Simulation summary

| Formula | Space group | Case | Functional | Remark | Result | experiment |
|---|---|---|---|---|---|---|
| WTe2 | Pmn21 | - | r2SCAN+rVV10 | - | N(E) within ~0.4 eV of EF 0.251 states/eV per atom | - |
| GaLaMg | P31m, No. 157 | point defect Sn_{Mg}, site fraction 1/9 | r2SCAN+rVV10 | - | N(E) within ~0.4 eV of EF 0.508 states/eV per atom | - |
| Bi2K | Fd-3m, No. 227 | point defect Ge_{Bi}, site fraction 1/16 | r2SCAN | doubtful: the k-mesh, or the interpolation on it, may be too coarse | N(E) within ~0.4 eV of EF 0.269 states/eV per atom | - |
| Heusler Fe2MnSi | - | point defect Mg_{Mn}, site fraction 1/8 | r2SCAN | doubtful | N(E) within ~0.4 eV of EF 0.500 states/eV per atom; spin polarisation in the vicinity of the Fermi level 75.64 %; net spin magnetisation per cell 19 Bohr magnetons; largest atomic spin magnetic moment 2.830 Bohr magnetons | - |
| Ti8Si7Ge | C2/m, No. 12 | point defect As_{Si} (site 2 of 5), site fraction 1/14 | PBEsol | - | N(E) within ~0.4 eV of EF 0.593 states/eV per atom | - |
| Al2RhLi | Fm-3m, No. 225 | point defect Si_{Al}, site fraction 1/16 | PBEsol | - | N(E) within ~0.4 eV of EF 0.362 states/eV per atom | - |
| Ni3CoSi8 | Cmmm, No. 65 | - | PBE | - | N(E) within ~0.4 eV of EF 0.207 states/eV per atom | - |
| CuY | Pm-3m, No. 221 | - | PBEsol | - | N(E) within ~0.4 eV of EF 0.718 states/eV per atom; G_Hill 37.01 GPa; Hill Young's modulus EH 95.92 GPa; elastic constant C11 121.8 GPa; elastic constant C12 56.48 GPa; elastic constant C44 40.21 GPa | C11 113.4 GPa (300 K, experiment quoted from Morris et al. 2004), C12 48.4 GPa (300 K, experiment quoted from Morris et al. 2004), C44 32.3 GPa (300 K, experiment quoted from Morris et al. 2004) |
| PtNi2Ti2Si | P21/m, No. 11 | - | PBE | - | N(E) within ~0.4 eV of EF 0.804 states/eV per atom | - |
| Ta3ZrHf2N6 | P3m1, No. 156 | - | PBEsol | - | N(E) within ~0.4 eV of EF 0.296 states/eV per atom; G_Hill 175.7 GPa; Hill Young's modulus EH 444.3 GPa; elastic constant C11 578.2 GPa; elastic constant C12 180.0 GPa; elastic constant C13 181.6 GPa | - |
| Al2InMgSi2 | Pmn21, No. 31 | point defect Sb_{Si} (next to 4 Al, 2 In and 3 Mg), site fraction 1/8 | r2SCAN | - | N(E) within ~0.4 eV of EF 0.315 states/eV per atom | - |
| AuCuSn2 | P-6m2 | - | r2SCAN | doubtful | N(E) within ~0.4 eV of EF 0.299 states/eV per atom | - |
| Ti3W3Al2C4 | P-3m1 | - | r2SCAN | - | N(E) within ~0.4 eV of EF 0.323 states/eV per atom | - |
| Ti4Si3Ge | P2/m, No. 10 | point defect Va_{Ti}⁰ (site 1 of 2), supercell size: 32 atoms | r2SCAN | - | N(E) within ~0.4 eV of EF 0.570 states/eV per atom | - |
| Ga3Ti2Hf3 | P63/mcm, No. 193 | point defect Ti_{Ga}⁰, supercell size: 32 atoms | AM05 | doubtful: the average over energy may be far from the value at the Fermi level itself, and can even change the other way | N(E) within ~0.4 eV of EF 0.907 states/eV per atom | - |
| Al7Pt3 | Im-3m, No. 229 | point defect Ge_{Al} (4-fold site), x_Ge = 7.14% | PBE | doubtful | N(E) within ~0.4 eV of EF 0.233 states/eV per atom | - |
| Ta2AsP | Imm2, No. 44 | point defect Hf_{Ta} (next to 2 As and 4 P), x_Hf = 10% | vdW-DF-C09 | - | N(E) within ~0.4 eV of EF 0.270 states/eV per atom | - |
| TaYSe6 | Pm, No. 6 | - | PBE | - | N(E) within ~0.4 eV of EF 0.274 states/eV per atom | - |
| palladium (Pd) | I4/mmm, No. 139 | point defect B_{i}⁰, biaxially strained by +1% in the (001) plane, cell of 27 atoms | PBEsol | doubtful | N(E) within ~0.4 eV of EF 1.389 states/eV per atom | - |
| cupric oxide (CuO) | P42/mmc, No. 131 | point defect Li_{i}⁰, supercell size: 32 atoms | PBEsol | - | N(E) within ~0.4 eV of EF 0.563 states/eV per atom | - |
| CaAs3 | C2/m, No. 12 | - | PBEsol | - | N(E) within ~0.4 eV of EF 0.162 states/eV per atom | - |
| VTiCN | R3m | - | LAK | - | N(E) within ~0.4 eV of EF 0.418 states/eV per atom | - |
| Ta2NbN3 | P-62m | W substituting for Nb, 1 in 6 | PBEsol | - | N(E) within ~0.4 eV of EF 0.156 states/eV per atom | - |
| PdIr2 | I4/mmm, No. 139 | point defect In_{Pd}, 11.1% In doping, -0.8% biaxial strain in the (001) plane | rev-vdW-DF2 | - | N(E) within ~0.4 eV of EF 1.087 states/eV per atom | - |
| HfZrC2 | R-3m | neutral C vacancy, 28-atom cell | r2SCAN | - | N(E) within ~0.4 eV of EF 0.164 states/eV per atom | - |
| pyrite-type platinum diantimonide | Pa-3, No. 205 | point defect Sb_{i}⁰, supercell size: 48 atoms | r2SCAN+D3(BJ) | - | N(E) within ~0.4 eV of EF 0.232 states/eV per atom | - |
| AgLi3 | Fm-3m, No. 225 | point defect Va_{Ag}⁰, supercell size: 32 atoms | r2SCAN | - | N(E) within ~0.4 eV of EF 0.342 states/eV per atom | - |
| titanium diselenide (TiSe2) | - | two-dimensional structure | RPBE+SOC | - | N(E) within ~0.4 eV of EF 0.275 states/eV per atom | - |
| Nb2TaN3 | P-6m2, No. 187 | point defect Nb_{Ta}⁰, supercell size: 24 atoms | PBE | - | N(E) within ~0.4 eV of EF 0.110 states/eV per atom | - |
| CuPt-ordered Ga2AsSb | R3m | - | PBE | doubtful | N(E) within ~0.4 eV of EF 0.039 states/eV per atom | - |
| Au2Ba3 | R-3, No. 148 | - | r2SCAN | - | N(E) within ~0.4 eV of EF 0.846 states/eV per atom | - |
| AlInTi6C2 | P4/mmm, No. 123 | point defect Va_{Ti}⁰ (site 3 of 3), supercell size: 30 atoms | LDA | doubtful: the average over energy may be far from the value at the Fermi level itself, and can even change the other way | N(E) within ~0.4 eV of EF 0.669 states/eV per atom | - |